DFT results

Al₃NbPd₂ (P4/mmm) / MS-PBEl (remark: doubtful: it includes the strain energy of another functional's geometry) / formation energy -0.77 eV/atom
Cd3HgS4 (Pm), Mn substituting for Cd (site 2 of 3), 1 in 12 / DFT (LDA) / calculated widest gap near the Fermi level 0.267 eV / calculated gap between filled and empty levels 0.267 eV
BaSi₃Sr (Amm2) / hybrid DFT (HSE06) (remark: doubtful: it includes the strain energy of another functional's geometry) / energy of mixing from Sr2Si3 and Ba2Si3 in the Cmcm structure 10.64 meV/atom
Br₅ClK₂S (I4mm) / WC / formation energy -0.96 eV/atom
SrSn2Te3 (C2/m), S substituting for Te (site 1 of 2), 1 in 15 / DFT-PBEsol / substitution energy -0.44 eV
Al₃Ti₂Zn, (100) slab, about 8 Å thick (on the ordered crystal's own axes) / hybrid DFT (HSE06) / density of states within about 0.2 eV of the Fermi level 0.330 states/eV per atom
Ba3SrO4 (Cmmm) / DFT (LDA) / hole mass (harmonic mean over directions) 0.892 m_e
In₆S₂Se₃Te, Cl on the Se site (site 1 of 3) in a sheet, 16.7% Cl / BLYP+D3(BJ) (remark: doubtful) / work function 3.48 eV
AuKRbSb (Amm2), Te on the Sb site (10-fold site), 1 in 8 / hybrid DFT (HSE06) / calculated widest gap near the Fermi level 1.001 eV / calculated gap between filled and empty levels 0.000 eV
ZrRuAl (P31m), Cd substituting for Al, 1 in 9 / optB88-vdW (remark: doubtful: it includes the strain energy of another functional's geometry) / substitution energy 1.46 eV
Ge₄MoW (010) surface (Cmmm), 16.4 Å film / DFT (LDA) / work function 4.63 eV
Ba2ThCu2S5 (C2/m), neutral S-on-Cu antisite, 30-atom cell, from the pure elements / r2SCAN+D3(BJ) / formation energy 1.51 eV
B2 IrAl (Pm-3m) / DFT-PBEsol / density of states within about 0.4 eV of the Fermi level 0.375 states/eV per atom
MoWGe2Si2 (Amm2) / PET-OMAD-S (machine-learned potential) / shear modulus (Hill average) 148.3 GPa / Young's modulus (Hill average) 354.6 GPa / highest zone-centre vibration of the computed cell 369.8 cm⁻¹ / energy of mixing from WGeSi and MoGeSi in the Fmm2 structure -2.499 meV/atom / Poisson's ratio (Hill average) 0.195 / longitudinal speed of sound in a polycrystal 6.437 km/s
AgCl₆LiPb₂ (R3), neutral Ag-on-Pb antisite (site 1 of 2), 40-atom cell, from the pure elements / hybrid DFT (HSE06) (remark: doubtful: it includes the strain energy of another functional's geometry) / formation energy 3.29 eV
AlGeMn (I4mm) / TM / volume 12.7 Å³/atom; vs lab value: AlGeMn (P4/nmm): volume = 15.15 Å³/atom (diffraction)
Ba₃Cu₄P₄ (P3̄m1), neutral B interstitial, 33-atom cell, from the pure elements / SOGGA (remark: doubtful: it includes the strain energy of another functional's geometry) / formation energy 0.04 eV
Sc4Ge2N (I4/mmm) / DFT (r2SCAN) / density of states within about 0.4 eV of the Fermi level 0.650 states/eV per atom
Mo₂N₆TiZr₃ (100) surface (C2/m), 15.5 Å film / r2SCAN+D3(BJ) / calculated band gap 0.00 eV
NiSn₂Y₆ (P6̄2m) / DFT (r2SCAN) / density of states within about 0.4 eV of the Fermi level 1.231 states/eV per atom
LaY3Zn3Ga (R3m) / DFT-PBEsol / formation energy -0.40 eV/atom
ZrSn3Se8 (P2/m), sheet, 1 layer / r2SCAN+D3(BJ) / formation energy -0.60 eV/atom
wolframite-type GaTaO4 (P2/c), Hg substituting for Ga, 1 in 4 / DD-RSH-CAM / calculated widest gap near the Fermi level 4.081 eV / calculated gap between filled and empty levels 0.000 eV; vs lab value: undoped GaTaO4 (P2/c): band gap = 4.61 eV (powder, diffuse reflectance)
AuRu₂Sc₃ (P4/mmm) / DFT-PBEsol / formation energy -0.69 eV/atom